compound	symmetry	case	functional	volume [Å³/atom]	experiment
Zn3PBi	Pmm2	-	revTPSS	21.2	-
NiCrO4	Pnma	-	SevenNet-0 (machine-learned potential)	12.7	NiCrO4 (Cmcm): volume = 11.57 Å³/atom (diffraction)
K2TaSbO6	P4/mmm	-	SevenNet-l3i5 (machine-learned potential)	13.0	-
1T-HfS2	-	-	PBE+D3(BJ)	21.5	-
Sc2YAlN4 (scandium yttrium aluminum nitride)	Pmmm	at p = 5 GPa	SCAN	11.2	-
τ-AlMn	P4/mmm	-	PBE	13.2	-
Rb2FBr	P4/mbm	at p = 8 GPa	PBE	24.0	-
Y4MnCuTi2O12	P-1	-1.5% biaxial strain in the (001) plane	PBE	11.5	-
CuMnSbO4	Pnma	-	PBE+U	13.8	-
WMoN2	Pnnm	+0.8% biaxial strain in the (001) plane	PBE	10.3	-
HfZrNb2Se8	Pmm2	at 7.5 GPa	PBEsol	20.2	-
GaGeSbSe4	I-4m2	-	LDA	22.8	-
PtNiGeSi	P2_1	-	PET-OMat-S (machine-learned potential)	14.4	-
LiCu2	P6/mmm	-	PET-OMat-S (machine-learned potential)	12.7	-
ZnInGaTe4 (zinc indium gallium telluride)	C2	-	PET-OMat-S (machine-learned potential)	33.3	-
TiSi (titanium silicide)	Cmmm	uniaxial strain ∥ [010]: -1%	PBEsol	14.2	-